First-principles data

## monoclinic Zn3Cd2S2Te3 (#8)
r2SCAN results
hole mass (harmonic mean over directions): 0.397 m_e

## rhombohedral V4Nb (#166)
r2SCAN results
volume: 14 Å³/atom

## tetragonal Ti2RuRh5 (#139)
r2SCAN results
density: 10.55 g/cm³
mean distance to the nearest neighbour: 2.704 Å
lattice constant a: 5.409 Å
lattice constant c: 7.658 Å
mean distance from the Ru site to its 12 nearest neighbours: 2.705 Å

## trigonal SrLaZn2Si2 (#164)
PBEsol results
density of states within about 0.2 eV of the Fermi level: 0.428 states/eV per atom

## Ti5Al2CN2 (R-3m)
HSE06 results
density of states within about 0.2 eV of the Fermi level: 0.332 states/eV per atom

## rhombohedral LaNiO3, +1.2% uniaxial deformation along [1-100]
r2SCAN results
energy relative to the unstrained cell: 0.283 meV/atom
uniaxial stress, positive in tension: 1.723 GPa

## Cd2Sn2PSb3 (C2), +1.2% biaxial strain in the (001) plane
SOGGA results
volume: 32 Å³/atom

## GeSb4S7 (P-3m1), +1.5% biaxial strain in the (0001) plane
rev-vdW-DF2 results
volume: 24 Å³/atom

## HfZrSnSe6 (P3m1)
LDA results
density of states within about 0.2 eV of the Fermi level: 0.403 states/eV per atom

## AuCu3-type YPd3
r2SCAN results
volume: 17 Å³/atom
lab value: volume = 16.89 Å³/atom (diffraction)

## tetragonal Rb2MgBr2Cl2 (#139)
PBEsol results
remark: without LO-TO splitting
highest zone-center phonon frequency: 266 cm-1

## trigonal CF2O3S2 (#152)
SevenNet-0 (machine-learned potential) results
remark: doubtful: it includes the strain energy of another functional's geometry
formation energy: -0.9 eV/atom

## trigonal Co4Pd3Ni3 (#156), under uniaxial strain of +2% in the [11-20] direction, other dimensions fixed
HISS results
net magnetic moment: 1.1 μB/atom

## orthorhombic LaPdZn (#62), -2% uniaxial deformation along [001]
HSE12s results
volume: 22 Å³/atom

## tetragonal Hf5IrGa2 (#139)
r2SCAN results
elastic constant C33: 159.2 GPa
elastic constant C44: 76.26 GPa
Poisson's ratio (Hill average): 0.327
longitudinal speed of sound in a polycrystal: 3.879 km/s
transverse speed of sound in a polycrystal: 1.965 km/s
elastic Debye temperature: 247.6 K

## VSn4S8Se2 (P3m1)
LDA results
net magnetic moment: 0.1 μB/atom

## ScPt2Ag (P4/mmm)
LDA results
density of states within about 0.2 eV of the Fermi level: 0.175 states/eV per atom
mean Fermi velocity: 4.977 10⁵ m/s

## hexagonal TaAu3 (#187)
HSE06 results
elastic Debye temperature: 194.6 K

## tetragonal Cu8SnGe (#89), under uniaxial strain of +1% in the [110] direction, other dimensions fixed
LDA results
density of states within about 0.2 eV of the Fermi level: 0.255 states/eV per atom

## monoclinic C2H5N3O3 (#9)
HISS results
remark: doubtful
hole mass (harmonic mean over directions): 3.321 m_e

## tetragonal RbKSc2As2O (#107)
PBEsol results
volume: 23 Å³/atom

## Ru2B3 (P63/mmc)
PBEsol results
computed band gap: 0.0 eV

## rhombohedral La4Zn3 (#148)
r2SCAN+SOC results
density of states within about 0.4 eV of the Fermi level: 1.065 states/eV per atom

## cubic ZrPd7 (#225), under 3 GPa pressure
r2SCAN results
Poisson's ratio (Hill average): 0.350
longitudinal speed of sound in a polycrystal: 5.043 km/s
transverse speed of sound in a polycrystal: 2.422 km/s
elastic Debye temperature: 326.6 K